First-principles data

MgSc2GeN4 (I-42m), -1.5% uniaxial strain along [100] by DD-PBE0 -> calculated band gap 4.01 eV
HfVS3Te (P3m1), +1.5% biaxial strain in the (0001) plane by LDA -> net moment 0.19 μB/atom
NbSnPtS6 (P3m1), at 2 GPa by TM -> calculated band gap 0.00 eV
C13H6F3I2N (P212121) by LDA -> volume 12.8 Å³/atom; vs experimental value: volume 13.91 Å³/atom (120 K, diffraction)
Ca2ScTaO6 (P4/mmm) by vdW-DF-C09 (remark: doubtful: it includes the strain energy of another functional's geometry) -> energy of formation -3.38 eV/atom
Hf2TiO5 (Cmc21), at 2 GPa by r²SCAN -> volume 13.5 Å³/atom
VZn5Ag2 (I4/mmm), on the lattice of VAu5Ag2 by r²SCAN (remark: doubtful) -> density of states within about 0.2 eV of the Fermi level 0.401 states/eV per atom, largest spin moment on one atom 2.521 μB
C3H7NO2Te (P212121) by MACE-MPA-0+D3(BJ) (machine-learned potential) (remark: doubtful: it relaxed to a cell whose proportions differ from the given one's by over 8%) -> bulk modulus 24 GPa
Mo3Ga4 (Immm), on the lattice of Nb3Ga4 by GGA-PBEsol -> density of states within about 0.2 eV of the Fermi level 0.951 states/eV per atom
Li2Ba2AsBi (Pmma) by BEEF-vdW (remark: doubtful: it includes the strain energy of another functional's geometry) -> energy relative to the P-6m2 order 1.080 meV/atom
Mn4NiGa5 (P4/mmm), on the lattice of Mn4NiAl5 by GGA-PBEsol -> net moment 0.89 μB/atom
BeZn3Te4 (P-4m2) by MS2 -> calculated band gap 1.94 eV
TiCu2Al (P4/mmm), P4/mmm order with 33% unlike pairs by EAM (force field) -> volume 14.7 Å³/atom; vs experimental value: TiCu2Al (Fm-3m): volume 13.66 Å³/atom (diffraction)
TiSi3O8 (P2/m), +1.5% biaxial strain in the (001) plane by r²SCAN -> longest distance from O to its first shell of neighbours 1.995 Å, strain normal to the (001) plane -1.397 %
CdI3 (C2) by rev-vdW-DF2 -> hole mass (harmonic mean over directions) 1.451 m_e, median energy of the optical transitions 4.481 eV
SiGeO4 (Cmmm) by GW (G₀W₀@PBE) -> calculated smallest direct gap 5.337 eV
MgHfZnCd (I4/mmm) by PET-OMAD-S (machine-learned potential) -> bulk modulus 82 GPa
Ag3GeF7 (R3m) by HSE06 -> onset of strong absorption (10 per μm) 4.373 eV, reflectance at 589 nm 6.589 %, refractive index at 589 nm 1.691, extinction coefficient at 589 nm 0.000, refractive index at 193 nm 1.647, extinction coefficient at 193 nm 0.474
CdGa4P4Se (Cm) by SevenNet-0 (machine-learned potential) -> elastic constant C44 20.36 GPa, Poisson's ratio (Hill average) 0.331, longitudinal speed of sound in a polycrystal 4.743 km/s, transverse speed of sound in a polycrystal 2.384 km/s, elastic Debye temperature 283.1 K
C2BrNO (P-1), on the lattice of C2ClNO by r²SCAN+D3(BJ) -> mean distance to the nearest neighbour 1.323 Å, mean distance from the Br site to its first shell of neighbours 1.898 Å
Pb2P2O7 (C2/m) by r²SCAN -> onset of strong absorption (10 per μm) 4.676 eV, reflectance at 589 nm 9.948 %, refractive index at 589 nm 1.921, extinction coefficient at 589 nm 0.000, refractive index at 193 nm 2.114, extinction coefficient at 193 nm 0.826
Pt2PdSi2 (P4/mbm) by GGA-PBEsol -> density of states within about 0.2 eV of the Fermi level 0.138 states/eV per atom
Cs3SF (Pm-3m) by WC -> energy of formation -1.62 eV/atom
Mn4FeCo3 (Pmmm) by GGA-PBEsol -> density of states within about 0.2 eV of the Fermi level 0.941 states/eV per atom, spin polarisation near the Fermi level 79.19 %, largest spin moment on one atom 2.665 μB
Na2GaH5 (P4/mmm) by N12 -> hole mass (harmonic mean over directions) 0.796 m_e
CsCl-type YSb (Pm-3m) by PET-OMat-S (machine-learned potential) -> energy of formation -0.82 eV/atom; vs experimental value: YSb (Fm-3m): formation enthalpy -249.3 kJ/mol (powder, high-temperature direct synthesis calorimetry)
SrAuP (P63/mmc) by r²SCAN -> shear modulus (Hill average) 42.93 GPa, Young's modulus (Hill average) 107.2 GPa, elastic constant C11 163.9 GPa, elastic constant C12 58.71 GPa, elastic constant C13 31.70 GPa, elastic constant C33 98.26 GPa
Cd4S2SeTe (P-4m2) by GGA-PBEsol -> elastic Debye temperature 189.8 K
W2PtCo2Si4 (P3m1) by HSE03+SOC -> density of states within about 0.2 eV of the Fermi level 0.373 states/eV per atom
W3Mo2Ru3 (Pm) by HSE06 -> calculated band gap 0.00 eV
In5BP6 (C2/m) by r²SCAN -> energy of formation 0.10 eV/atom
TaRhNi4 (F-43m), -1% biaxial strain in the (111) plane by r²SCAN-L -> density of states within about 0.2 eV of the Fermi level 1.074 states/eV per atom